With DFT (PBEsol), we obtain for phosphorus on the sulfur site (next to 3 Re) in rhombohedral MoRe3S4Te4 [R3m, No. 160] (1 in every 8 substituted) a substitution energy E_sub of 0.8 eV. Calculations on a neutral indium vacancy (next to 1 P and 3 Sb) in monoclinic AsIn5P2Sb2 [Cm, No. 8] (30-atom supercell) with DFT-LDA (remark: doubtful) yield a total spin magnetic moment of the cell of 0.459 μ_B and a maximum local spin moment of 0.080 μ_B. Calculations on the (11-20) surface plane of rhombohedral BiLu2Pt2Sb [R3m, No. 160] (9.2 Å thick) with DFT (PBE) (remark: doubtful: the gap is so narrow that the bands may be crossed or inverted) yield a calculated minimum direct energy gap of 0.126 eV. When O3SnZn (R-3) is measured, the band gap is 3.7 eV (powder, optical absorption). Calculations on ilmenite-type O3SnZn [R-3, No. 148] with PBE+D3 yield a calculated band-gap energy of 1.6 eV. With DFT (PBEsol), we obtain for trigonal BGaP2 [P3m1, No. 156] a second-order elastic constant C33 of 310.4 GPa, a second-order elastic constant C44 of 66.55 GPa, a VRH Poisson's ratio of 0.205, an empirically estimated Vickers hardness of 12.37 GPa, an aggregate compressional wave velocity VP of 7.622 km/s and a shear sound speed (polycrystalline) of 4.641 km/s. Calculations on the (001) surface plane of monoclinic AuPd [P2/m, No. 10] (18.4 Å thick) with DFT (PBE) yield an electron work function of 5.3 eV. Experiment gives CoFe (Pm-3m) an ordered moment of 2.9 μB (for Fe). With DFT (PBE), we obtain for cubic CoFe [Pm-3m, No. 221] an electronic DOS in a window of about ±0.2 eV centered on the Fermi energy of 0.816 states/eV per atom, a Fermi velocity averaged over the Fermi surface of 3.647 10⁵ m/s, a spin polarization P close to the Fermi level of -68.16 % and a maximum local spin moment of 2.628 μ_B. Calculations on a neutral zinc vacancy (site 2 of 2) in trigonal CdMg3O6Zn2 [P3m1, No. 156] (36-atom cell, chemical potentials of the pure elements) with DFT (PBE) yield a formation energy of 5.1 eV. Calculations on the (001) surface plane of orthorhombic CoSiTi [Pnma, No. 62] (10.2 Å thick) with DFT (r2SCAN) yield a calculated band-gap energy of 0.0 eV. Calculations on GeSiO4 [I41md] with HSE06@PBE yield a calculated band-gap energy of 5.1 eV. Calculations on the (100) surface plane of monoclinic Ge2PdRu [P21, No. 4] (4.8 Å thick) with DFT (PBEsol) yield a mean distance to the closest neighbouring atom of 2.472 Å, a vertical distance between the film's topmost and bottommost nuclei of 2.984 Å and a minimum distance between any two atoms of 2.464 Å. Calculations on monoclinic GaInSb2 [Cm, No. 8] with DFT (r2SCAN) yield a mean atomic volume of 26 Å³/atom. With DFT (PBE), we obtain for niobium on the tantalum site (next to 6 N) in hexagonal CN2Ta3 [P-6m2, No. 187] (1 in every 12 substituted) an electronic DOS in a window of about ±0.4 eV centered on the Fermi energy of 0.402 states/eV per atom. With DFT (PBE), we obtain for a freestanding sheet of Ge2SSe2Te a mean distance to the closest neighbouring atom of 2.569 Å, a thickness between the outermost atoms of 3.613 Å, a lattice parameter along the a axis of 7.360 Å, a b-axis lattice constant of 12.42 Å, a mean separation ⟨d⟩ between sulfur and its 3 closest neighbors of 2.478 Å and a mean separation ⟨d⟩ between tellurium and its 3 closest neighbors of 2.768 Å. With DFT (PBEsol), we obtain for the (110) surface plane of cubic ReSTe [F-43m, No. 216] (8.8 Å thick) a mean distance to the closest neighbouring atom of 2.423 Å, a vertical distance between the film's topmost and bottommost nuclei of 7.609 Å and a minimum distance between any two atoms of 2.227 Å. With rev-vdW-DF2, we obtain for rhombohedral GeSb2Se2Te2 [R3m, No. 160] a calculated band-gap energy of 0.2 eV. Calculations on SiGe7 [P-43m] with DFT (PBEsol) yield a calculated band-gap energy of 0.2 eV. Calculations on Cs2H2SeSO8 [Pc] with SevenNet-0 (machine-learned potential) yield a mean atomic volume of 18 Å³/atom. With DFT (PBE), we obtain for a neutral niobium vacancy in hexagonal MoN4Nb2Ti [P-6m2, No. 187] (32-atom supercell) a spin polarization P close to the Fermi level of -1.43 %. Calculations on the (111) surface plane of AuCu3-type Bi3La (5.8 Å thick) with DFT (PBE) yield a γ_surf of 0.4 J/m^2. With BLYP, we obtain for orthorhombic CaO6SnSrTi [Pmmm, No. 47] an orientationally averaged effective hole mass (harmonic average) of 1.232 m_0. Calculations on a neutral sulfur vacancy in galena (PbS) (32-atom cell, Pb-rich growth conditions) with DFT (PBEsol) yield a formation energy of 1.0 eV. Calculations on the (001) surface plane of tetragonal F2Fe [P42/mnm, No. 136] (7.1 Å thick) with DFT (PBE) (remark: not the ground state) yield an EA of 4.2 eV. In experiments on CHf (Fm-3m), the work function is 3.4 eV. With DFT (PBEsol), we obtain for the (001) surface plane of rock-salt CHf (4.6 Å thick) an electron work function of 3.1 eV. Calculations on a freestanding sheet of ClHf2PSe2 with DFT (PBE) (remark: doubtful) yield an electron work function of 5.0 eV. With PBE+D3(BJ), we obtain for a freestanding sheet of orthorhombic MoTe4W [Pmn21, No. 31] (2 monolayers) an electron work function of 4.4 eV. Calculations on germanium on the tin site in tetragonal F2Sn [P41212, No. 92] (1 in every 8 substituted) with DFT (PBE) yield a lattice parameter along the a axis of 5.232 Å, a c of 8.431 Å, an average distance from the dopant site to its 4 nearest neighbors of 2.084 Å and a lattice volume change on a per-atom basis of -0.896 %. With DFT (PBEsol), we obtain for nitrogen on the carbon site (site 1 of 2) in trigonal CGeSi2 [P3m1, No. 156] (1 in every 8 substituted) a substitution energy E_sub of -0.3 eV. With rev-vdW-DF2, we obtain for a freestanding sheet of hexagonal BN [P-6m2, No. 187] (3 monolayers) a VBM depth below vacuum of 6.0 eV. Calculations on the (100) surface plane of MnP-type GePt (8.7 Å thick) with PBE+rVV10L (remark: doubtful: it includes the strain energy of another functional's geometry) yield a γ_surf of 1.6 J/m^2. With rVV10, we obtain for the (110) surface of LiInO2 [I41/amd] (6.1 Å film) a VBM depth below vacuum of 5.7 eV. With rev-vdW-DF2, we obtain for monoclinic Ge4S2SeTe [Pm, No. 6] a lattice parameter along the a axis of 4.450 Å, a b-axis lattice constant of 3.866 Å, a c of 10.95 Å and a β (conventional cell) of 90.19 deg.